Calculated properties

Task: estimate the HSE06@PBE result for Ga2YLaO6 in P4/mmm.
Answer: calculated energy band gap 4.7 eV

Q: What does DFT-LDA give for Sc4C2Ge in R3m?
A: The calculated energy band gap is 0.0 eV.

Q: What does GW (G0W0@PBE) give for TiSnS4 in P-3m1?
A: The calculated energy band gap is 1.2 eV.

Task: estimate the AM05 result for AlSc3O6 in R3 (+3% uniaxial strain along [0001]).
Answer: calculated energy band gap 4.2 eV

Task: estimate the HSE06 hybrid DFT result for AlBN2 in P-6m2.
Answer: calculated energy band gap 3.6 eV

Task: estimate the mBJ result for TaPb2ScO6 in Pmm2 (under uniaxial strain of -3% in the [100] direction).
Answer: calculated energy band gap 3.6 eV

Task: estimate the HSE06 hybrid DFT result for cubic TiBaO3 in Pm-3m.
Answer: calculated energy band gap 3.1 eV
Experiment gives it a band gap of 3.41 eV (thermal gap from high-temperature equilibrium conductivity (above 600 C), conductivity minimum vs PO2).

Task: estimate the GLLB-SC result for Ca2BaF6 in P-3m1.
Answer: calculated energy band gap 12.5 eV

Q: What does revPBE give for Sn3PbBa2O9 in P4/mmm (+1.2% shear deformation between [100] and [001])?
A: The calculated energy band gap is 0.5 eV.

Task: estimate the GGA-PBE result for TiHf4CN4 in R3m ((10-10) biaxial strain, ε_∥ = -4.5%, ε_⊥ = 0).
Answer: calculated energy band gap 0.0 eV

Q: What does GGA-PBEsol give for Cd3MgS3Se in P3m1?
A: The calculated energy band gap is 1.0 eV.

Q: What does MS2 give for CoNi3Al4 in R3 (on the lattice of CoNi3Si4)?
A: The calculated energy band gap is 0.0 eV.

Task: estimate the DFT-LDA result for ZrTiO4 in P-3m1.
Answer: calculated energy band gap 2.3 eV
Measurements on ZrTiO4 (alloy, Pbcn) find a band gap of 3.65 eV (diffuse reflectance at room temperature).

Task: estimate the WC result for rock-salt InSe in Fm-3m.
Answer: calculated energy band gap 0.0 eV
When InSe (phase not stated) is measured, the band gap is 1.3 eV (300 K).

Q: What does r2SCAN meta-GGA give for W2MoN3 in I4/mmm (under 6 GPa)?
A: The calculated energy band gap is 0.0 eV.

Q: What does PBEsol0 give for cubic BiLi3 (-2.25% [111] uniaxial strain, lateral dimensions fixed)?
A: The calculated energy band gap is 1.3 eV.
Experimentally, unstrained BiLi3 (Fm-3m) has a band gap of 0.7 eV (thermal gap).

Q: What does r2SCAN meta-GGA give for SnGeSb4Te8 in Cm (remark: doubtful: the gap is so narrow that the bands may be crossed or inverted)?
A: The calculated energy band gap is 0.1 eV.

Q: What does GGA-PBEsol give for Ga2La in P6/mmm (in the unit cell of LaCu2)?
A: The calculated energy band gap is 0.0 eV.

Task: estimate the PBEsol0 result for CdHg4SeTe4 in R3m (in the unit cell of Hg4ZnSeTe4).
Answer: calculated energy band gap 0.5 eV

Q: What does GGA-PBE give for ordered In0.5Ga0.5N in P3m1?
A: The calculated energy band gap is 0.4 eV.
In the lab, In0.5Ga0.5N (alloy, wurtzite, P63mc) shows a band gap of 1.75 eV (film, 295 K, optical absorption).

Q: What does HSE06@PBE give for HfZr3S8 in P1 (-0.8% uniaxial strain along [100])?
A: The calculated energy band gap is 1.7 eV.

Q: What does PW91 give for cubic perovskite MgRbF3?
A: The calculated energy band gap is 6.9 eV.

Task: estimate the DFT-LDA result for a free-standing 2D crystal of WSeTe.
Answer: calculated energy band gap 1.2 eV

Q: What does PBE+U give for NbVO5 in Cm?
A: The calculated energy band gap is 1.8 eV.

Task: estimate the GGA-PBEsol result for SmSbTe in P4/nmm (+2.25% shear strain between [110] and [001]).
Answer: calculated energy band gap 0.0 eV

Task: estimate the GGA-PBEsol result for HfZr2Nb2N5 in I4mm (on the lattice of HfTa2Nb2N5).
Answer: calculated energy band gap 0.0 eV

Q: What does HSE06@PBE give for beta-Si3N4 ((0001) biaxial strain, ε_∥ = +1.5%, ε_⊥ = 0)?
A: The calculated energy band gap is 5.8 eV.
In experiments on unstrained Si3N4 (amorphous), the band gap is 5.0 eV (stoichiometric).

Task: estimate the GGA-PBE result for CoIrLu2C2 in Pmmm.
Answer: calculated energy band gap 0.0 eV

Q: What does HSE06+D3(BJ) give for Zn2CdMgS4 in P3m1 ((0001) biaxial strain, ε = -1.5%)?
A: The calculated energy band gap is 2.8 eV.

Task: estimate the PBE+rVV10L result for InScY6N8 in P2/m.
Answer: calculated energy band gap 0.5 eV

Task: estimate the HSE06@PBE result for ordered GeS0.5Se0.5 in P21/m (+1.5% [010] uniaxial strain, lateral dimensions fixed) (remark: doubtful: the step to a band edge, which was taken from another method's bands, may not hold here).
Answer: calculated energy band gap 1.5 eV
In the lab, unstrained GeS0.5Se0.5 (alloy, Pnma) shows a band gap of 1.28 eV (optical absorption).

Q: What does r2SCAN0 give for GaInAl2O6 in P-6m2?
A: The calculated energy band gap is 4.7 eV.